DFT results

We ran GGA-PBEsol on monoclinic La4P2SbTe [P2/m, monoclinic] (remark: without LO-TO splitting) and found that its highest phonon wavenumber at q = 0 (without LO–TO splitting) is 246 cm^-1. We ran GGA-PBEsol on CsKGe2H6 [Pm] (remark: without LO-TO splitting) and found that its highest phonon wavenumber at q = 0 (without LO–TO splitting) is 1731 cm^-1. When rhombohedral CClN [R3m, rhombohedral] is calculated with PET-MAD-S 1.6+D3(BJ) (machine-learned potential) (remark: without LO-TO splitting), the highest phonon wavenumber at q = 0 (without LO–TO splitting) is 2203 cm^-1. In experiments on CClN (Pmmn), the highest zone-centre phonon is 2210 cm⁻¹ (polycrystal, 78 K, Raman). We ran GGA-PBEsol on Ti3S [P6322] (remark: without LO-TO splitting) and found that its highest phonon wavenumber at q = 0 (without LO–TO splitting) is 513 cm^-1. We ran SevenNet-l3i5 (machine-learned potential) on tetragonal GePPd2Sr [I4mm, tetragonal] (remark: without LO-TO splitting) and found that its highest phonon wavenumber at q = 0 (without LO–TO splitting) is 233 cm^-1. When tetragonal Co5Hf4Mg [P4/mmm, tetragonal] is calculated with MACE-MPA-0 (machine-learned potential) (remark: without LO-TO splitting), the highest phonon wavenumber at q = 0 (without LO–TO splitting) is 296 cm^-1. When CsAgGeF6 [P312] is calculated with GGA-PBEsol (remark: without LO-TO splitting), the highest phonon wavenumber at q = 0 (without LO–TO splitting) is 572 cm^-1. We ran GGA-PBEsol on orthorhombic CaInLaSn [Amm2, orthorhombic] (remark: without LO-TO splitting) and found that its highest phonon wavenumber at q = 0 (without LO–TO splitting) is 163 cm^-1. We ran GGA-PBEsol on YbB12 [Fm-3m] (on the lattice of PuB12) (remark: without LO-TO splitting) and found that its highest phonon wavenumber at q = 0 (without LO–TO splitting) is 1063 cm^-1. We ran PET-MAD-S 1.6 (machine-learned potential) on CaAuGe2 [Cmcm] (remark: without LO-TO splitting) and found that its highest phonon wavenumber at q = 0 (without LO–TO splitting) is 244 cm^-1. We ran SevenNet-l3i5 (machine-learned potential) on monoclinic Co2Fe2Ni3 [Cm, monoclinic] (remark: without LO-TO splitting) and found that its highest phonon wavenumber at q = 0 (without LO–TO splitting) is 262 cm^-1. When monoclinic Ba2BiLuO6 [C2/m, monoclinic] is calculated with BEEF-vdW (remark: without LO-TO splitting), the highest phonon wavenumber at q = 0 (without LO–TO splitting) is 633 cm^-1. We ran GGA-PBEsol on cubic Al3Fe2Sn [Fd-3m, cubic] (remark: without LO-TO splitting) and found that its highest phonon wavenumber at q = 0 (without LO–TO splitting) is 377 cm^-1. When tetragonal Li2NaO4W [I-42m, tetragonal] is calculated with PET-OMat-S (machine-learned potential) (remark: without LO-TO splitting), the highest phonon wavenumber at q = 0 (without LO–TO splitting) is 755 cm^-1. When monoclinic La4PSeTe2 [P2/m, monoclinic] is calculated with HSE (remark: without LO-TO splitting), the highest phonon wavenumber at q = 0 (without LO–TO splitting) is 268 cm^-1. When antiperovskite Ba3OSn [Pm-3m, cubic] (ε_[001] = -1.5%, uniaxial) is calculated with r²SCAN (remark: without LO-TO splitting), the highest phonon wavenumber at q = 0 (without LO–TO splitting) is 192 cm^-1. When monoclinic Cu4Pd [C2/m, monoclinic] is calculated with SevenNet-l3i5 (machine-learned potential) (remark: without LO-TO splitting), the highest phonon wavenumber at q = 0 (without LO–TO splitting) is 232 cm^-1. When Ag2TeS [Cmc21] is calculated with GGA-PBEsol (remark: without LO-TO splitting), the highest phonon wavenumber at q = 0 (without LO–TO splitting) is 268 cm^-1. When monoclinic Al7Cu6Pt [P2/m, monoclinic] is calculated with MACE-MPA-0 (machine-learned potential) (remark: doubtful: it relaxed to a cell whose proportions differ from the given one's by over 8%; without LO-TO splitting), the highest phonon wavenumber at q = 0 (without LO–TO splitting) is 336 cm^-1. When cubic O7Sc2Ti2 [Fd-3m, cubic] is calculated with SevenNet-l3i5 (machine-learned potential) (remark: without LO-TO splitting), the highest phonon wavenumber at q = 0 (without LO–TO splitting) is 782 cm^-1. When rhombohedral Co3Ni3Pt2 [R3m, rhombohedral] is calculated with PET-OMat-S (machine-learned potential) (remark: without LO-TO splitting), the highest phonon wavenumber at q = 0 (without LO–TO splitting) is 281 cm^-1. We ran PET-OMat-S (machine-learned potential) on trigonal Cd2NbNi2Ti [P-3m1, trigonal] (remark: without LO-TO splitting) and found that its highest phonon wavenumber at q = 0 (without LO–TO splitting) is 268 cm^-1. When tetragonal Fe4Ni3Pd2Pt [P4mm, tetragonal] is calculated with r²SCAN (remark: without LO-TO splitting), the highest phonon wavenumber at q = 0 (without LO–TO splitting) is 273 cm^-1. We ran MACE-MPA-0 (machine-learned potential) on Ti3ZrRu4 [C2/m] (remark: without LO-TO splitting) and found that its highest phonon wavenumber at q = 0 (without LO–TO splitting) is 274 cm^-1. We ran GGA-PBEsol on Pd5AuBi [P4/mmm] (remark: without LO-TO splitting) and found that its highest phonon wavenumber at q = 0 (without LO–TO splitting) is 201 cm^-1. We ran MACE-MPA-0 (machine-learned potential) on RbZn4As3 [P4/mmm] (+1% biaxial strain in the (001) plane) (remark: without LO-TO splitting) and found that its highest phonon wavenumber at q = 0 (without LO–TO splitting) is 204 cm^-1. When orthorhombic NO2YZr [I212121, orthorhombic] is calculated with SevenNet-0 (machine-learned potential) (remark: without LO-TO splitting), the highest phonon wavenumber at q = 0 (without LO–TO splitting) is 722 cm^-1. We ran SevenNet-l3i5 (machine-learned potential) on tetragonal AlGa2N4Sc [I-4, tetragonal] (remark: without LO-TO splitting) and found that its highest phonon wavenumber at q = 0 (without LO–TO splitting) is 647 cm^-1. When monoclinic C2H6Zn [P21/c, monoclinic] (4 GPa) is calculated with rVV10 (remark: without LO-TO splitting), the highest phonon wavenumber at q = 0 (without LO–TO splitting) is 3077 cm^-1. When orthorhombic AlKO2 (under biaxial strain of -0.8% in the (001) plane) is calculated with GGA-PBEsol (remark: without LO-TO splitting), the highest phonon wavenumber at q = 0 (without LO–TO splitting) is 904 cm^-1. When trigonal Al5Ni [P-3m1, trigonal] is calculated with MACE-MPA-0 (machine-learned potential) (remark: without LO-TO splitting), the highest phonon wavenumber at q = 0 (without LO–TO splitting) is 302 cm^-1. We ran HSE on ScRuSn5 [P4/mmm] (remark: without LO-TO splitting) and found that its highest phonon wavenumber at q = 0 (without LO–TO splitting) is 182 cm^-1.